At the DFT (r2SCAN) level, orthorhombic SnGaIn2Ca in Cmcm, no. 63 shows a mean atomic volume of 24.8 Å³ per atom. According to r2SCAN+U, tetragonal TiCrGeO6 in P42nm, no. 102 has a mean atomic volume of 9.8 Å³ per atom. At the DFT (r2SCAN) level, tetragonal Zn22Pu3 in I41/amd, no. 141 shows a mean atomic volume of 16.0 Å³ per atom. Experimentally, Zn22Pu3 (I41/amd) has a volume of 16.59 Å³/atom (diffraction). According to r2SCAN+rVV10, IrN2Cl4 in P-1 has a mean atomic volume of 21.8 Å³ per atom. At the DFT (r2SCAN) level, AgGaSiO4 in I-4 shows a mean atomic volume of 14.0 Å³ per atom. According to r2SCAN+rVV10, rhombohedral CsCmS2 in R-3m, no. 166 has a mean atomic volume of 29.9 Å³ per atom. At the DFT (r2SCAN) level, monoclinic Ta3Se4 in C2/m, no. 12 shows a mean atomic volume of 19.9 Å³ per atom. At the r2SCAN+rVV10 level, triclinic C2H9N4O5P in P-1, no. 2 shows a mean atomic volume of 9.2 Å³ per atom. According to DFT (r2SCAN), monoclinic ZnSbF5 in C2/c, no. 15 has a mean atomic volume of 14.6 Å³ per atom. At the DFT (r2SCAN) level, tetragonal Ga2Rh2La in I4/mmm, no. 139 shows a mean atomic volume of 18.8 Å³ per atom. At the DFT (r2SCAN) level, NaB3SeO7 in P21/c shows a mean atomic volume of 12.7 Å³ per atom. At the r2SCAN+rVV10 level, rhombohedral CeNa2I6 in R-3, no. 148 shows a mean atomic volume of 39.5 Å³ per atom. According to r2SCAN+rVV10, monoclinic C14H14Cl2N2O4Pt in C2/c, no. 15 has a mean atomic volume of 10.6 Å³ per atom. Measurements on C14H14Cl2N2O4Pt (C2/c) find a volume of 10.99 Å³/atom (150 K, diffraction). According to DFT (r2SCAN), tetragonal In7Ba2Si in P-4m2, no. 115 has a mean atomic volume of 29.4 Å³ per atom. At the DFT (r2SCAN) level, orthorhombic Ag4BaS3 in Cmcm, no. 63 shows a mean atomic volume of 22.2 Å³ per atom. According to DFT (r2SCAN), orthorhombic Ag2PdMg5 in Pbam, no. 55 has a mean atomic volume of 18.4 Å³ per atom. At the DFT (r2SCAN) level, PrPtGa in Pnma shows a mean atomic volume of 21.1 Å³ per atom. According to r2SCAN+rVV10, orthorhombic ZnF2 in Cmce, no. 64 has a mean atomic volume of 11.9 Å³ per atom. In experiments on ZnF2 (P42/mnm), the volume is 11.56 Å³/atom (293 K, diffraction). According to r2SCAN+rVV10, monoclinic C14H12CdN6O6 in P21/c, no. 14 has a mean atomic volume of 9.3 Å³ per atom. According to r2SCAN+rVV10, orthorhombic ordered NaSn0.5Ge0.5Se2 in Pmn21, no. 31 has a mean atomic volume of 28.2 Å³ per atom. According to DFT (r2SCAN), rhombohedral Ag2Pd15Y2 in R-3m, no. 166 has a mean atomic volume of 16.9 Å³ per atom. According to r2SCAN+U+rVV10, cubic TiSrCs2Cl6 in Fm-3m, no. 225 has a mean atomic volume of 30.7 Å³ per atom. At the r2SCAN+rVV10 level, triclinic C16H26Cl4N2O8Pt in P-1, no. 2 shows a mean atomic volume of 9.5 Å³ per atom. At the DFT (r2SCAN) level, rhombohedral TlSO3Cl in R-3m, no. 166 shows a mean atomic volume of 18.8 Å³ per atom. According to DFT (r2SCAN), rhombohedral Al4PdSi in R-3m, no. 166 has a mean atomic volume of 17.5 Å³ per atom. According to r2SCAN+U, tetragonal V4LaSr3O12 in I4/m, no. 87 has a mean atomic volume of 11.6 Å³ per atom. At the DFT (r2SCAN) level, tetragonal FeCo16NiS16 in P4/mmm, no. 123 shows a mean atomic volume of 13.6 Å³ per atom. At the r2SCAN+U level, trigonal CrMnKF6 in P-31c, no. 163 shows a mean atomic volume of 15.8 Å³ per atom. At the r2SCAN+rVV10 level, C12H14CoN4O6S2 in P21/c shows a mean atomic volume of 10.9 Å³ per atom. At the r2SCAN+rVV10 level, monoclinic GaKBr3 in P21/m, no. 11 shows a mean atomic volume of 36.4 Å³ per atom. According to r2SCAN+rVV10, tetragonal InAg2TlTe4 in I-4, no. 82 has a mean atomic volume of 34.0 Å³ per atom. According to DFT (r2SCAN), trigonal HgMg2K3F9 in P-3m1, no. 164 has a mean atomic volume of 14.3 Å³ per atom.